crystal & space group & system & theory & remark & highest phonon wavenumber at q = 0 (without LO–TO splitting) [cm^-1] & measured \\
\hline
beta-Nb2N & - & - & r2SCAN & without LO-TO splitting & 578 & - \\
trigonal SrMg2PAs & No. 156 & - & PET-MAD-S 1.6 (machine-learned potential) & without LO-TO splitting & 294 & - \\
CaRu2P2 & I4/mmm & - & HSE06 & without LO-TO splitting & 393 & - \\
VIr2Rh & P4/mmm & - & HSE06 & without LO-TO splitting & 241 & - \\
tetragonal CdAl2Te4 & No. 97 & - & PET-OMAD-S (machine-learned potential) & without LO-TO splitting & 328 & - \\
tetragonal Au4Si & No. 121 & uniaxial strain ε = -1.5% along [110] & PBEsol & without LO-TO splitting & 331 & - \\
tetragonal Ta3ZrW2 & No. 123 & uniaxial strain ε = +3% along [001] & PET-OMAD-S (machine-learned potential) & without LO-TO splitting & 179 & - \\
YInGa2N4 & I-4 & -2.4% biaxial strain in the (001) plane & PBEsol & without LO-TO splitting & 635 & - \\
orthorhombic MnCrB2 & No. 38 & - & HSE06 & without LO-TO splitting & 744 & - \\
SnMoS3Te & P3m1 & - & HSE06+D3(BJ) & without LO-TO splitting & 469 & - \\
orthorhombic FeZn2 & No. 63 & - & PBEsol & without LO-TO splitting & 273 & - \\
TlPS3 & Immm & - & r2SCAN & without LO-TO splitting & 648 & - \\
trigonal Al4N3P & No. 156 & - & PET-OMat-S (machine-learned potential) & without LO-TO splitting & 740 & - \\
MnP-type PtSi & - & uniaxial strain ε = -2% along [001] & MACE-MPA-0 (machine-learned potential) & without LO-TO splitting & 380 & - \\
A15 V3Ga & - & +1.5% isotropic strain within the (001) plane & HSE06 & without LO-TO splitting & 269 & - \\
monoclinic LaSc2F3At6 & No. 8 & fixed LaY2F3At6 cell & HSE06+D3(BJ) & doubtful: a control may not isolate what it is meant to, or may not be quite as described; without LO-TO splitting & 291 & - \\
Cu3Au-type TiIr3 & - & +2% isotropic strain within the (001) plane & HSE06 & without LO-TO splitting & 200 & - \\
scheelite CaWO4 & - & uniaxial strain ε = +1.5% along [001] & PBEsol & without LO-TO splitting & 906 & unstrained CaWO4 (I41/a): highest zone-centre phonon = 911 cm⁻¹ (room-temperature Raman scattering) \\
cubic VPt3 & No. 221 & uniaxial strain ε = -3% along [001] & PBEsol & without LO-TO splitting & 197 & - \\
tetragonal CaSc2Se4 & No. 97 & - & PET-OMAD-S (machine-learned potential) & without LO-TO splitting & 312 & - \\
tetragonal HfPt2Si2 & No. 139 & - & r2SCAN & without LO-TO splitting & 557 & - \\
tetragonal LaY4Ag & No. 123 & - & PBEsol & without LO-TO splitting & 131 & - \\
tetragonal HfTaIn4 & No. 123 & +2% biaxial (001) strain at constant perpendicular cell length & MACE-MPA-0 (machine-learned potential) & without LO-TO splitting & 157 & - \\
CrSi2 & Fddd & +1% biaxial strain in the (001) plane & PET-OMat-S (machine-learned potential) & without LO-TO splitting & 491 & unstrained CrSi2 (P6422): highest zone-centre phonon = 456 cm⁻¹ (single crystal, 295 K, circularly polarised Raman) \\